{"compound": "PbSi₅C₆", "space_group": "#156", "method": "SCAN", "calculated widest DOS gap near the Fermi level EF [eV]": 0.302, "calculated E_gap (HOMO-LUMO) [eV]": 0.302}
{"compound": "GeSi₅N₈", "space_group": "#6", "system": "neutral V_N (site 8 of 8), cell size N_atoms = 28", "method": "PBE", "calculated widest DOS gap near the Fermi level EF [eV]": 1.647, "calculated E_gap (HOMO-LUMO) [eV]": 0.000}
{"compound": "W₂S₃Se", "space_group": "#156", "method": "rVV10", "calculated widest DOS gap near the Fermi level EF [eV]": 0.869, "calculated E_gap (HOMO-LUMO) [eV]": 0.869}
{"compound": "GeC7", "space_group": "P-43m", "method": "HSEsol", "calculated widest DOS gap near the Fermi level EF [eV]": 3.376, "calculated E_gap (HOMO-LUMO) [eV]": 3.376}
{"compound": "α-trisilicon tetranitride", "space_group": "#159", "system": "C_N (site 4 of 4), 1 in every 16 substituted", "method": "PBE0@PBE", "remark": "doubtful", "calculated widest DOS gap near the Fermi level EF [eV]": 3.288, "expt.": "undoped Si3N4 (P31c): optical gap = 5.6 eV (powder, diffuse reflectance edge)"}
{"compound": "InGa6AlN8", "space_group": "P-42m", "method": "PBE", "calculated widest DOS gap near the Fermi level EF [eV]": 1.387, "calculated E_gap (HOMO-LUMO) [eV]": 1.387}
{"compound": "SnSiO4", "space_group": "C2221", "method": "HSE06@PBE", "calculated widest DOS gap near the Fermi level EF [eV]": 4.917, "calculated E_gap (HOMO-LUMO) [eV]": 4.917}
{"compound": "Ga₃InTeSe₃", "space_group": "#156", "system": "-2.4% biaxial strain in the (0001) plane, indexed on the ordered cell", "method": "r²SCAN+D3(BJ)", "calculated widest DOS gap near the Fermi level EF [eV]": 1.169, "calculated E_gap (HOMO-LUMO) [eV]": 1.169}
{"compound": "Al₂In₂As₃P", "space_group": "#42", "method": "PBE", "calculated widest DOS gap near the Fermi level EF [eV]": 0.702, "calculated E_gap (HOMO-LUMO) [eV]": 0.702}
{"compound": "zinc antimonite", "space_group": "#135", "system": "Cu_Zn, 1 in every 4 substituted", "method": "HSE06", "remark": "doubtful", "calculated widest DOS gap near the Fermi level EF [eV]": 3.619}
{"compound": "W₄S₅Se₃", "space_group": "#156", "system": "neutral V_Se (site 3 of 3), cell size N_atoms = 36", "method": "HSE06@PBE", "calculated widest DOS gap near the Fermi level EF [eV]": 1.304, "calculated E_gap (HOMO-LUMO) [eV]": 1.304}
{"compound": "InYAl2N4", "space_group": "P-42m", "system": "C substituting for N, 25% C", "method": "PBE0@PBE", "remark": "doubtful", "calculated widest DOS gap near the Fermi level EF [eV]": 2.204}
{"compound": "SiS2-type beryllium dichloride", "method": "LDA", "calculated widest DOS gap near the Fermi level EF [eV]": 6.120, "calculated E_gap (HOMO-LUMO) [eV]": 6.120}
{"compound": "Al₈P₃As₅", "space_group": "#8", "system": "Se_As (site 3 of 5), 1 in every 10 substituted", "method": "PBEsol0", "calculated widest DOS gap near the Fermi level EF [eV]": 1.867, "calculated E_gap (HOMO-LUMO) [eV]": 0.000}
{"compound": "AlGa₂Sb₃", "space_group": "#156", "method": "PBE", "calculated widest DOS gap near the Fermi level EF [eV]": 0.264, "calculated E_gap (HOMO-LUMO) [eV]": 0.264}
{"compound": "Pb3S2Se", "space_group": "I4/mmm", "system": "P substituting for S, 1 in 10", "method": "rev-vdW-DF2", "calculated widest DOS gap near the Fermi level EF [eV]": 0.432, "calculated E_gap (HOMO-LUMO) [eV]": 0.000}
{"compound": "Ga3Al2As5", "space_group": "Cm", "method": "LAK", "calculated widest DOS gap near the Fermi level EF [eV]": 1.661, "calculated E_gap (HOMO-LUMO) [eV]": 1.661, "expt.": "Al0.40Ga0.60As (alloy, F-43m): band gap = 1.92 eV (film, 296 K, band-edge photoluminescence peak energy, composition by AES)"}
{"compound": "SnGe₂N₄", "space_group": "#9", "system": "Al_Ge (site 2 of 2), 1 in every 8 substituted", "method": "r2SCAN", "calculated widest DOS gap near the Fermi level EF [eV]": 1.101, "calculated E_gap (HOMO-LUMO) [eV]": 0.000}
{"compound": "yttrium monoaluminate", "space_group": "#74", "system": "Zr_Y, 1 in every 8 substituted", "method": "HSE06@PBE", "calculated widest DOS gap near the Fermi level EF [eV]": 4.911, "calculated E_gap (HOMO-LUMO) [eV]": 1.264, "total magnetization of the cell [μ_B]": 1, "maximum spin magnetic moment on a single atom [μ_B]": 0.550}
{"compound": "CdCs₂Se₂O₆", "space_group": "#166", "system": "Zn_Cd, 1 in every 4 substituted", "method": "PBE0@PBE", "calculated widest DOS gap near the Fermi level EF [eV]": 6.196, "calculated E_gap (HOMO-LUMO) [eV]": 6.196}
{"compound": "Cd2SeS", "space_group": "P-4m2", "system": "neutral Se vacancy (site 2 of 2), 24-atom cell", "method": "LDA", "remark": "doubtful", "calculated widest DOS gap near the Fermi level EF [eV]": 0.778}
{"compound": "Cd₂SeSO₈", "space_group": "#6", "system": "neutral V_O (site 2 of 6), cell size N_atoms = 24", "method": "revPBE+D3(BJ)", "calculated widest DOS gap near the Fermi level EF [eV]": 2.510, "calculated E_gap (HOMO-LUMO) [eV]": 2.510}
{"compound": "ZnHg₂Mg₂Te₅", "space_group": "#8", "system": "neutral Mgᵢ, cell size N_atoms = 30", "method": "PBE0", "calculated widest DOS gap near the Fermi level EF [eV]": 1.960, "calculated E_gap (HOMO-LUMO) [eV]": 1.960}
{"compound": "Zn₄MgS₄Se", "space_group": "#160", "system": "neutral Fᵢ, cell size N_atoms = 30", "method": "r²SCAN+D4", "calculated widest DOS gap near the Fermi level EF [eV]": 2.541, "calculated E_gap (HOMO-LUMO) [eV]": 0.000}
{"compound": "BaPbS2O8", "space_group": "Pmc21", "method": "PBE0@PBE", "calculated widest DOS gap near the Fermi level EF [eV]": 6.657, "calculated E_gap (HOMO-LUMO) [eV]": 6.657}
{"compound": "hexagonal gadolinium(III) oxide", "method": "LDA", "calculated widest DOS gap near the Fermi level EF [eV]": 2.791, "calculated E_gap (HOMO-LUMO) [eV]": 2.791, "expt.": "Gd2O3 (bixbyite, Ia-3): band gap = 5.3 eV"}
{"compound": "monoclinic HfO2", "space_group": "P21/c", "system": "Y substituting for Hf, 12.5% Y", "method": "PBEsol", "calculated widest DOS gap near the Fermi level EF [eV]": 4.049, "calculated E_gap (HOMO-LUMO) [eV]": 0.000, "expt.": "undoped HfO2 (monoclinic, P21/c): band gap = 5.8 eV"}
{"compound": "TiZrHf₂O₈", "space_group": "#25", "method": "PW91", "calculated widest DOS gap near the Fermi level EF [eV]": 3.327, "calculated E_gap (HOMO-LUMO) [eV]": 3.327}
{"compound": "AlGa₃In₂N₆", "space_group": "#156", "system": "O_N (site 3 of 6), 1 in every 24 substituted", "method": "PBEsol", "remark": "doubtful", "calculated widest DOS gap near the Fermi level EF [eV]": 0.232}
{"compound": "RuSc₂LaO₆", "space_group": "#146", "system": "N_O (3-fold site), 1 in every 24 substituted", "method": "PBE0+D3(BJ)-ATM", "remark": "doubtful", "calculated widest DOS gap near the Fermi level EF [eV]": 2.925}
{"compound": "potassium chromite", "space_group": "#12", "system": "neutral Hᵢ, cell size N_atoms = 32", "method": "r2SCAN", "calculated widest DOS gap near the Fermi level EF [eV]": 1.446, "calculated E_gap (HOMO-LUMO) [eV]": 1.446}
{"compound": "Al₅P₃As₂", "space_group": "#160", "method": "LDA", "calculated widest DOS gap near the Fermi level EF [eV]": 1.242, "calculated E_gap (HOMO-LUMO) [eV]": 1.242}